{"compound": "ilmenite-type CaSnO3", "system": "-4.5% biaxial strain parallel to (0001)", "method": "GLLB-SC", "direction-averaged hole mass mh (harmonic mean) [m0]": 3.180}
{"compound": "BeSb2", "space_group": "P21/c", "system": "at p = 5 GPa", "method": "MS2", "direction-averaged hole mass mh (harmonic mean) [m0]": 0.257}
{"compound": "K4CuAgSbBi", "space_group": "Cm", "system": "+0.5% [001] uniaxial strain", "method": "r²SCAN", "direction-averaged hole mass mh (harmonic mean) [m0]": 1.380, "energy relative to the unstrained structure [meV/atom]": 0.029, "longitudinal stress in uniaxial tension (+) or compression (−) [GPa]": 0.095}
{"compound": "C5H5NSe3", "space_group": "P-1", "method": "rVV10", "direction-averaged hole mass mh (harmonic mean) [m0]": 2.378, "modulus of rigidity (Hill average) [GPa]": 7.15, "VRH-averaged elastic modulus E [GPa]": 18.41, "ν_VRH": 0.288}
{"compound": "palmierite-type Ba3Nb2O8", "method": "GGA-PBEsol", "direction-averaged hole mass mh (harmonic mean) [m0]": 1.551}
{"compound": "Al6BAs7", "space_group": "R3m", "system": "+1.5% biaxial strain parallel to (0001)", "method": "r²SCAN", "direction-averaged hole mass mh (harmonic mean) [m0]": 0.210, "energy relative to the unstrained structure [meV/atom]": 5.149, "average in-plane stress (σxx + σyy)/2 (tensile > 0) [GPa]": 2.476}
{"compound": "CuC2N3", "space_group": "Cmcm", "method": "r²SCAN", "remark": "doubtful", "direction-averaged hole mass mh (harmonic mean) [m0]": 1.007}
{"compound": "Na3LuCl6", "space_group": "R-3", "method": "GGA-PBEsol", "direction-averaged hole mass mh (harmonic mean) [m0]": 1.109, "modulus of rigidity (Hill average) [GPa]": 9.94, "VRH-averaged elastic modulus E [GPa]": 26.02, "C11 [GPa]": 32.51, "C12 [GPa]": 15.34}
{"compound": "SnGeS4", "space_group": "P-42c", "method": "GGA-PBEsol", "remark": "doubtful", "direction-averaged hole mass mh (harmonic mean) [m0]": 5.389}
{"compound": "MgGeO3", "space_group": "P4mm", "system": "constrained to the MgTiO3 lattice", "method": "DFT-LDA", "direction-averaged hole mass mh (harmonic mean) [m0]": 1.588}
{"compound": "Ca4SbBr5", "space_group": "C2/m", "system": "ε = +3% along [010], all other strain components zero", "method": "HISS", "remark": "doubtful", "direction-averaged hole mass mh (harmonic mean) [m0]": 0.636}
{"compound": "K7Li5Sb4O16", "space_group": "P2", "method": "HSE", "remark": "doubtful", "direction-averaged hole mass mh (harmonic mean) [m0]": 4.154}
{"compound": "TiPdPb", "space_group": "F-43m", "method": "SCAN+rVV10", "direction-averaged hole mass mh (harmonic mean) [m0]": 0.722}
{"compound": "C22H12S4", "space_group": "P-1", "system": "at p = 4 GPa", "method": "DFT-LDA", "remark": "doubtful", "direction-averaged hole mass mh (harmonic mean) [m0]": 3.156}
{"compound": "Lu2O3", "space_group": "R-3c", "method": "rSCAN", "direction-averaged hole mass mh (harmonic mean) [m0]": 1.440}
{"compound": "Ca2HfO4", "space_group": "I4/mmm", "method": "MGGAC", "direction-averaged hole mass mh (harmonic mean) [m0]": 1.442}
{"compound": "LiScRhSb", "space_group": "F-43m", "method": "BLYP", "direction-averaged hole mass mh (harmonic mean) [m0]": 0.335, "modulus of rigidity (Hill average) [GPa]": 41.09, "VRH-averaged elastic modulus E [GPa]": 108.5, "C11 [GPa]": 132.2, "C12 [GPa]": 84.50}
{"compound": "C16H22N2O4S", "space_group": "P1", "method": "PBEsol+D3", "direction-averaged hole mass mh (harmonic mean) [m0]": 2.437}
{"compound": "C7H5P", "space_group": "Pc", "method": "r2SCAN+D3(BJ)-ATM", "remark": "doubtful", "direction-averaged hole mass mh (harmonic mean) [m0]": 2.657}
{"compound": "MgBeSnPbAs4", "space_group": "C2", "system": "C2 order", "method": "r²SCAN", "remark": "doubtful: the gap is so narrow that the bands may be inverted", "direction-averaged hole mass mh (harmonic mean) [m0]": 0.109}
{"compound": "dolomite (CaMgC2O6)", "system": "+0.8% [11-20] uniaxial strain", "method": "HSE", "remark": "doubtful", "direction-averaged hole mass mh (harmonic mean) [m0]": 3.800}
{"compound": "Sb4S3Se3", "system": "isolated sheet", "method": "GGA-PBEsol", "direction-averaged hole mass mh (harmonic mean) [m0]": 0.350}
{"compound": "Sc2InAlN4", "space_group": "P4mm", "method": "GGA-PBEsol", "remark": "doubtful: the gap is so narrow that the bands may be inverted", "direction-averaged hole mass mh (harmonic mean) [m0]": 0.609}
{"compound": "montroydite (HgO)", "space_group": "Pnma", "system": "-1.6% biaxial strain in the (010) plane", "method": "LMBJ", "remark": "doubtful", "direction-averaged hole mass mh (harmonic mean) [m0]": 1.568}
{"compound": "BaNb2O6", "space_group": "Pmma", "system": "+2.4% biaxial strain parallel to (001)", "method": "GGA-PBEsol", "remark": "doubtful", "direction-averaged hole mass mh (harmonic mean) [m0]": 2.745}
{"compound": "Xe", "space_group": "Fm-3m", "method": "rev-vdW-DF2", "direction-averaged hole mass mh (harmonic mean) [m0]": 1.408}
{"compound": "In7Te10", "space_group": "R32", "system": "at p = 4.5 GPa", "method": "r²SCAN", "direction-averaged hole mass mh (harmonic mean) [m0]": 1.438}
{"compound": "BaCdAsF", "space_group": "P4/nmm", "system": "-0.75% [001] uniaxial strain", "method": "r²SCAN", "direction-averaged hole mass mh (harmonic mean) [m0]": 0.425}
{"compound": "YGe2TaO8", "space_group": "I-4m2", "system": "+3% [001] uniaxial strain", "method": "LAK", "direction-averaged hole mass mh (harmonic mean) [m0]": 1.217, "energy relative to the unstrained structure [meV/atom]": 11.18, "longitudinal stress in uniaxial tension (+) or compression (−) [GPa]": 10.27}
{"compound": "Ba2CdS3", "space_group": "P-3m1", "method": "GLLB-SC", "remark": "doubtful", "direction-averaged hole mass mh (harmonic mean) [m0]": 0.940}
{"compound": "Ag3TaSSe3", "space_group": "R3m", "system": "+2% biaxial strain parallel to (11-20), zero out-of-plane strain", "method": "GGA-PBEsol", "direction-averaged hole mass mh (harmonic mean) [m0]": 0.655, "energy relative to the unstrained structure [meV/atom]": 3.930, "average in-plane stress (σxx + σyy)/2 (tensile > 0) [GPa]": 1.135}
{"compound": "3R-MoS2", "space_group": "R3m", "system": "shear strain of +6.75% between the [11-20] and [0001] directions", "method": "TASK", "direction-averaged hole mass mh (harmonic mean) [m0]": 0.730, "measured": "unstrained MoS2 (2H, P63/mmc): hole mass 0.8 m_e (in the basal plane, 20 K, ARPES)"}